1. TaMo2Si6 [C222]: MACE-MPA-0 (machine-learned potential) lowest optical phonon at the zone centre (negative if imaginary) 146.6 cm⁻¹
2. tetragonal PdAuIn2 [P4/mmm], at 15 gigapascals: GGA-PBEsol volume 16.6 Å³ per atom
3. rhombohedral ordered In0.4Al0.6N [R3m]: r2SCAN+D3(BJ) (remark: without LO-TO splitting) highest zone-center phonon frequency 856 cm⁻¹
4. TaIrAl [I4mm]: GGA-PBEsol resistivity at 300 K 28.7 μΩ cm
5. MgCdO2 [R3m]: M05-2X calculated band gap 5.25 eV
6. LaCu2BiO2Te2 [P4mm]: GGA-PBEsol (remark: without LO-TO splitting) highest zone-center phonon frequency 398 cm⁻¹
7. rhombohedral SrGa2B2O7 [R32]: r2SCAN meta-GGA (remark: doubtful) hole mass (harmonic mean over directions) 7.557 m_e
8. L12 YAl3 [Pm-3m]: r2SCAN meta-GGA elastic constant C44 70.35 GPa, Poisson's ratio (Hill average) 0.171, longitudinal speed of sound in a polycrystal 6.866 km/s, transverse speed of sound in a polycrystal 4.325 km/s, elastic Debye temperature 530.6 K
9. orthorhombic TaRh [Cmcm]: GGA-PBEsol lowest optical phonon at the zone centre (negative if imaginary) 89.37 cm⁻¹
10. tetragonal Cu2HgPbS4 [I-42m], at 2 gigapascals: r2SCAN meta-GGA change in volume -2.825 %
11. orthorhombic ordered MgSe0.2S0.4Te0.4 [Imm2]: GGA-PBEsol mean electronic relative permittivity 5.039, long-wavelength refractive index (mean over directions) 2.245
12. zinc-blende lead selenide: N12-SX volume 40.2 Å³ per atom [expt.: PbSe (Fm-3m): volume 28.67 Å³/atom (298 K, diffraction)]
13. monoclinic Ag3Cd2BiO6 [C2/m], (010) plane strained biaxially by -3%: HSE12 (remark: doubtful) calculated band gap 1.32 eV
14. trigonal ordered Hf0.5Ti0.5SiC2 [P3m1]: GGA-PBEsol volume 12.2 Å³ per atom
15. antiperovskite Ca3SnO, (111) plane strained biaxially by -0.75%: HSE06 hybrid DFT calculated smallest direct gap 0.369 eV, energy relative to the unstrained cell 1.191 meV/atom, mean in-plane stress, positive in tension -1.147 GPa
16. orthorhombic HfSn2 [Cmcm]: HSE06 hybrid DFT calculated band gap 0.00 eV
17. orthorhombic RbCuO2 [Cmcm], constrained to the CsCuO2 lattice: GGA-PBEsol calculated smallest direct gap 1.311 eV
18. orthorhombic BeCdSSe [Pmc21]: PET-MAD-S 1.6 (machine-learned potential) lowest optical phonon at the zone centre (negative if imaginary) 52.41 cm⁻¹
19. cubic Yb6LuScO2 [Fm-3m]: MACE-MPA-0 (machine-learned potential) volume 25.1 Å³ per atom
20. PdPtAl4 [P4/mmm]: HSE06 hybrid DFT (remark: doubtful: it includes the strain energy of another functional's geometry) energy of mixing from PdAl2 and PtAl2 in the Fm-3m structure 1.377 meV/atom
21. monoclinic BaBiSe3 [C2/m]: TASK hole mass (harmonic mean over directions) 0.280 m_e
22. rhombohedral ZrTi2Se6 [R-3]: MS-B86bl density of states within about 0.2 eV of the Fermi level 0.133 states/eV per atom
23. SrMoF6 [C2/m], +1.5% biaxial strain in the (100) plane: HSE03 net magnetic moment 0.25 μB per atom
24. IrPt3Rh4 [R-3m], at 1.5 GPa: GGA-PBEsol volume 14.1 Å³ per atom